formula & space group & system & experiment & theory & remark & ΔHf [eV per atom] \\
\hline
La7Rh3 & P63mc & - & - & LDA & doubtful: it includes the strain energy of another functional's geometry & -0.46 \\
ordered W0.5Mo0.5Te2 & - & 2D slab & - & PBEsol & - & -0.18 \\
orthorhombic Ag4Pd & #68 & - & - & TPSS & doubtful: it includes the strain energy of another functional's geometry & 0.30 \\
orthorhombic PbGeO2 & #62 & - & - & r2SCAN+rVV10 & doubtful: it includes the strain energy of another functional's geometry & -1.34 \\
Ga8P3NAs4 & R3m & - & - & revPBE & - & -0.29 \\
rhombohedral ordered Sb2S1.5Te1.5 & #160 & - & - & revPBE+D3(BJ) & doubtful: it includes the strain energy of another functional's geometry & -0.27 \\
rhombohedral Bi2STe2 & #160 & - & - & PBE+D3(BJ) & - & -0.28 \\
tetragonal ZnP4 (zinc tetraphosphide) & #92 & - & - & LDA & doubtful: it includes the strain energy of another functional's geometry & -0.11 \\
tetragonal NaLaCrO4 & #129 & - & - & PBE+U & - & -2.68 \\
rhombohedral FeCo3Te8 & #148 & - & - & PBE & - & -0.17 \\
KAg2Cl3 & Immm & - & - & r2SCAN & - & -1.15 \\
CdI2-type platinum diselenide & - & - & - & vdW-DF-cx & - & -0.32 \\
tetragonal Zn4PtSeTe4 & #99 & - & - & PBE & - & -0.06 \\
HfMoSe4 & - & sheet & - & r2SCAN & doubtful: it includes the strain energy of another functional's geometry & -0.92 \\
cubic BaSnHfTiO6 & #216 & - & - & r2SCAN & - & -2.98 \\
trigonal Al2GaNAs2 & #156 & - & - & PET-OMat-S (machine-learned potential) & - & -0.28 \\
trigonal FeMo2 & #164 & ordered P-3m1 structure with 42% unlike-atom pairs & - & PBEsol & - & 0.12 \\
tetragonal BaCu3Ga4 & #123 & - & - & PW91 & doubtful: it includes the strain energy of another functional's geometry & -0.20 \\
cubic Sr2TiPbO6 & #225 & - & - & PBE & doubtful: it includes the strain energy of another functional's geometry & -2.50 \\
paraelectric lithium tantalate & - & - & LiTaO3 (rhombohedral, R3c): formation enthalpy -1416 kJ/mol (powder, 298 K, oxide melt solution calorimetry with thermochemical cycle) & WC & doubtful: it includes the strain energy of another functional's geometry & -2.83 \\
orthorhombic ordered Ba0.5Ca0.5ZrO3 & #25 & - & - & PBEsol & - & -3.33 \\
monoclinic Ge2Sb2Te5 (GST-225) & #8 & - & Ge2Sb2Te5 (layered tetradymite-like, P-3m1): formation enthalpy -96.16 kJ/mol (298 K, silver-saturated, extrapolated from 455-505 K, EMF of galvanic cells) & vdW-DF & - & -0.08 \\
orthorhombic BAlNSb & #25 & - & - & PBEsol & - & -0.06 \\
Ti2AlC MAX phase & P63/mmc & - & - & PET-OMat-S (machine-learned potential) & - & -0.74 \\
Pb2SnHgTe4 & P4/mmm & - & - & PBEsol & - & -0.25 \\
monoclinic SrCr2O5 & #12 & - & - & PBE+U & - & -2.36 \\
monoclinic TiSiP2O & #9 & - & - & PBEsol & - & -0.93 \\
hexagonal Nb3AlC2 & #194 & - & - & LDA & doubtful: it includes the strain energy of another functional's geometry & -0.65 \\
Hf2Zr2C3N & R-3m & - & - & r2SCAN & doubtful: it includes the strain energy of another functional's geometry & -1.38 \\
monoclinic CoNi3Ge2Si2 & #6 & - & - & PBEsol & - & -0.48 \\
Sc3Al2N5 & I4/mmm & - & - & optB86b-vdW & - & -1.80 \\
tetragonal MnFe3 & #123 & - & - & PBEsol & - & 0.04 \\